Measurements on MgCu2 (Fd-3m) find a volume of 14.42 Å³/atom (diffraction). With DFT-PBE, we obtain for MgCu$_{2}$ (I4/mmm) a volume of 14.4 Å³/atom.

Calculations on a sheet of V2Cl3Br3 (on the lattice of Ti2Cl3Br3) with DFT-PBE yield a lowest optical phonon at the zone centre (negative if imaginary) of 69.03 cm⁻¹.

With DFT-r2SCAN, we obtain for In$_{3}$BN$_{4}$ (P3m1) a hole mass (harmonic mean over directions) of 0.172 m_e.

Calculations on layered LiTiO$_{2}$ (R-3m) (lattice parameters set to LiMoO$_{2}$ values) with RPBE+SOC yield a density of states within about 0.2 eV of the Fermi level of 0.309 states/eV per atom and a mean Fermi velocity of 4.724 10⁵ m/s.

Calculations on Mn$_{4}$SnN$_{4}$ (P-43m) with DFT-PBE (remark: doubtful) yield a computed band gap of 0.00 eV.

With HSE06@PBE, we obtain for Na$_{2}$LiF$_{3}$ (P-3m1) ((0001)-plane biaxial strain: -2%) a computed band gap of 8.88 eV.

With MACE-MPA-0 (machine-learned potential), we obtain for K$_{2}$OsCl$_{4}$Br$_{2}$ (Imm2) (at 2 gigapascals) a volume of 26.6 Å³/atom.

With revPBE, we obtain for ScZrTaV (Pmm2) ((001)-plane biaxial strain: +2.25%) a density of states within about 0.2 eV of the Fermi level of 1.166 states/eV per atom and a mean Fermi velocity of 2.992 10⁵ m/s.

When FeCO3 (R-3c) is measured, the volume is 9.77 Å³/atom (diffraction). Calculations on siderite (FeCO$_{3}$) (R-3c) with SevenNet-0 (machine-learned potential) yield a volume of 10.2 Å³/atom.

With DFT-PBE, we obtain for DyYNi4Si4 (P4/mmm) a formation energy of -0.86 eV/atom.

With rev-vdW-DF2, we obtain for Pb$_{4}$C$_{3}$Ge (Pmm2) a density of states within about 0.2 eV of the Fermi level of 0.463 states/eV per atom.

Calculations on Al$_{4}$P$_{3}$As (Amm2) ((001)-plane biaxial strain: +1%) with DFT-PBE (remark: without LO-TO splitting) yield a highest zone-center phonon of 413 cm-1.